| Crystal | Symmetry | Case | Theory | Volume [A^3/atom] | experiment |
|---|---|---|---|---|---|
| ZrTiTe₄Br₄ | C2, monoclinic | - | DFT (LDA) | 27 | - |
| intermetallic YZrZn₂ | P4/mmm, tetragonal | - | DFT-HSE06 | 21 | - |
| TiZr4S3Se7 | P3m1 | - | rVV10 | 24 | - |
| NbW2Mo | Fm-3m | - | r2SCAN-L | 16 | - |
| K₂C₄N₄IBr | C2/m, monoclinic | - | DFT-PBEsol | 25 | - |
| BaZnTe₂O₇ | Ama2, orthorhombic | at 7.5 GPa | SevenNet-l3i5 (machine-learned potential) | 14 | BaZnTe2O7 (Ama2) at ambient pressure: volume 14.12 Å³/atom (296 K, diffraction) |
| La5TiAl2C2 | I4/mmm | - | DFT-r2SCAN | 26 | - |
| calcium cadmium hafnium oxide (CaCdHf₂O₆) | Imm2, orthorhombic | - | DFT-PBEsol | 13 | - |
| calcium tin lead telluride (CaSnPbTe₃) | Imm2, orthorhombic | - | SCAN+rVV10 | 33 | - |
| scandium oxide (Sc₄O) | Pm3̄m, cubic | - | DFT-HSE06 | 19 | - |
| RuSi | Pnma | - | SevenNet-l3i5 (machine-learned potential) | 14 | - |
| In₆AsSb₅ | Pmm2, orthorhombic | - | rMS-RPBEl | 35 | - |
| intermetallic Y₆Mg₂AlIn₃ | I4mm, tetragonal | - | r2SCAN+SOC | 26 | - |
| La₂Rh₄NiPdB₂ | I4/mmm, tetragonal | - | DFT-HSE06 | 15 | - |
| intermetallic MnCo | Pmma, orthorhombic | +0.5% biaxial strain in the (001) plane | DFT-PBEsol | 10 | - |
| rock-salt SrO | Fm-3m | - | r2SCAN+D4 | 17 | volume 17.18 Å³/atom (diffraction) |
| Sc3Sb2 | R-3m | - | r2SCAN+SOC | 26 | - |
| α-quartz SiO2 | P3221 | at 4.5 GPa | vdW-DF2 | 12 | SiO2 (P3221) at ambient pressure: volume 12.55 Å³/atom (diffraction) |
| InB4N3As2 | R3m | - | DFT-HSE06 | 11 | - |
| NaCuSe | Cmcm | at 6 GPa | PET-MAD-S 1.6 (machine-learned potential) | 18 | NaCuSe (P4/nmm) at ambient pressure: volume 19.11 Å³/atom (diffraction) |
| Sc4InGaN6 | P2/m | - | DFT-HSE06 | 11 | - |
| InGa₃Sb₂As₂ | R3m, rhombohedral | - | HSEsol | 27 | - |
| barium copper oxide (BaCu₂O₂) | I4₁/amd, tetragonal | at 3 GPa | DFT-PBEsol | 15 | BaCu2O2 (I41/amd) at ambient pressure: volume 16.48 Å³/atom (diffraction) |
| Ti3AlC | Pm-3m | - | PET-MAD-S 1.6 (machine-learned potential) | 14 | - |
| In2BP2Sb | P3m1 | - | DFT-PBEsol | 23 | - |
| pyrite-type platinum diarsenide | - | - | DFT (LDA) | 18 | volume 17.71 Å³/atom (diffraction) |
| intermetallic CoCu₃Al₂ | Cmmm, orthorhombic | - | DFT-r2SCAN | 12 | - |
| 2H-CuAlO2 | P63/mmc | - | WC | 10 | volume 9.99 Å³/atom (diffraction) |
| TiTaS | P4/nmm | - | HSE06+D3(BJ) | 15 | - |
| Ga₂BAs₃ | P3m1, trigonal | - | DFT (LDA) | 19 | - |
| strontium orthogermanate | I4/mmm, tetragonal | -1% biaxial strain in the (001) plane | rigid-ion Morse (force field) | 13 | - |
| WNbCSn | P6̄m2, hexagonal | - | r2SCAN+SOC | 15 | - |